1. Ca2Mg25Sc18Ru9 (Cm, monoclinic), closely spaced dopants: HSE06 (remark: doubtful: it includes the strain energy of another functional's geometry) interaction energy of the pair (negative for attraction) 0.332 eV
2. NiCuAl3 (R3m, rhombohedral): r2SCAN+rVV10 formation energy -0.22 eV/atom
3. scheelite-type LuVO4 (I41/a), Gd substituting for Lu, 1 in 4: HSE06 calculated widest gap near the Fermi level 4.211 eV, calculated gap between filled and empty levels 4.211 eV, net spin moment of the cell 7 μB, largest spin moment on one atom 6.843 μB; vs experiment: undoped LuVO4 (I41/amd): band gap 3.76 eV (optical absorption)
4. Li8Pb3 (C2/m, monoclinic), (110) facet, 4.0-Å-thick slab: HISS (remark: doubtful: it includes the strain energy of another functional's geometry) surface energy 0.56 J/m2
5. PtS2Cl2 (C2/m, monoclinic), 2D slab, 2 ML: rVV10 electron affinity 6.27 eV
6. KNa2P, thin film exposing the (110) face, ≈8-Å-thick layer with the outermost Na substituted by Li, indices in the ordered crystal's lattice basis: HSE12 calculated band gap 0.99 eV
7. V2CS (P63/mmc, hexagonal), substitutional Mg impurity at the vanadium site, 1 of 16 replaced: HSE06 density of states within about 0.4 eV of the Fermi level 0.252 states/eV per atom
8. Cd6Zn6S9Te2Se (P31m): Stillinger-Weber (force field) volume 23.9 Å³/atom
9. HfIrCu4 (F-43m), Ta substituting for Hf, 1 in 4: BEEF-vdW density of states within about 0.4 eV of the Fermi level 0.581 states/eV per atom
10. Ti4TaMn (C2/m, monoclinic), (010) facet, 8.9-Å-thick slab: optPBE-vdW density of states within about 0.2 eV of the Fermi level 1.276 states/eV per atom
11. Hf4Ti4NiPd3 (Pm, monoclinic): PBEsol volume 17.4 Å³/atom
12. Pd4CuSn (C2/m), (010) surface, 17.2 Å film: PBEsol work function 4.62 eV
13. barium chromate (I41/amd, tetragonal), (100) facet, 11.7-Å-thick slab: vdW-DF3-opt2 electron affinity 4.42 eV
14. TaNb6In (Pm-3), Ge substituting for In, 1 in 4: r2SCAN lattice constant a 5.271 Å, mean distance from the doped site to its 12 nearest neighbours 2.907 Å, change in volume per atom -1.036 %
15. RbAgGaF6 (C2, monoclinic), (100) facet, 11.5-Å-thick slab: LDA electron affinity 7.55 eV
16. silver chloride (R3m, rhombohedral), (11-20) facet, 6.3-Å-thick slab: WC calculated band gap 2.08 eV; vs experiment: bulk AgCl (Fm-3m): band gap 3.2 eV (indirect)
17. BaRu2AsP (I4mm, tetragonal), substitutional Ge impurity at the As site, 1 of 5 replaced: r2SCAN+rVV10 density of states within about 0.4 eV of the Fermi level 0.359 states/eV per atom
18. BaMg2Ag4 (I4/mmm): r2SCAN+SOC density of states within about 0.4 eV of the Fermi level 0.364 states/eV per atom
19. Sc6Ru3Ir2 (Immm, orthorhombic): WC (remark: doubtful: it includes the strain energy of another functional's geometry) energy of mixing from Sc6Ir5 and Sc6Ru5 in the Immm structure 2.404 meV/atom
20. Li2HgBr4 (I-42m, tetragonal), neutral Hg-on-Li antisite, 35 atoms/cell: r2SCAN net spin moment of the cell 1 μB, largest spin moment on one atom 0.361 μB
21. Ta4CuTe4Se4 (F-43m, cubic), neutral Se-on-Te antisite, 52 atoms/cell: r2SCAN largest shift of a host atom 0.212 Å
22. alumina (Cmc21, orthorhombic), (100) facet, 14.6-Å-thick slab: r2SCAN calculated band gap 2.54 eV; vs experiment: bulk Al2O3 (phase not stated): band gap 8.8 eV
23. Zr5Ta3Co2Ni2 (Cm, monoclinic): r2SCAN calculated band gap 0.00 eV
24. YMn2Al2C (P4/mmm, tetragonal), substitutional N impurity at the C site, 1 of 4 replaced: PET-OMat-S (machine-learned potential) substitution energy -0.72 eV
25. Ba3Zn2Ge4 (C2/m, monoclinic): PBEsol (remark: without LO-TO splitting) highest zone-center phonon frequency 238 cm-1
26. manganese(II) bromide (P63mc, hexagonal), 2D slab, 3 ML: EV93 net magnetic moment 1.67 μB/atom
27. monoclinic barium bismuthate (C2/m, monoclinic): HSE06 lattice constant a 10.61 Å, lattice constant b 6.138 Å, lattice constant c 6.185 Å, density 7.968 g/cm³, mean distance to the nearest neighbour 2.246 Å, β of the conventional cell 125.3 °; vs experiment: a = 6.182, b = 6.136, c = 8.663 Å (monoclinic distorted perovskite, ceramic, 300 K, X-ray powder diffraction, on the paper's own axes); BaBiO3 (orthorhombic): density 7.88 g/cm³
28. tantalum tetratelluride (P4/mcc, tetragonal), substitutional vanadium impurity at the Ta site, 1 of 8 replaced: HSE06 net spin moment of the cell 2 μB, largest spin moment on one atom 2.245 μB
29. CaPdRuGe2 (I-4m2, tetragonal), neutral interstitial Ge, 25 atoms/cell: SOGGA density of states within about 0.4 eV of the Fermi level 0.467 states/eV per atom
30. Au8Zn2Sn (C2/m), (100) surface, 14.1 Å film: optB88-vdW density of states within about 0.2 eV of the Fermi level 0.291 states/eV per atom
31. Cd2HgSSe2 (P3m1, trigonal), (11-20) facet, 4.3-Å-thick slab: TASK calculated band gap 2.66 eV
32. ZrPt2Se5Te (Cm, monoclinic), 2D slab, layer count 1: HSE06+D3 cleavage energy 0.27 J/m2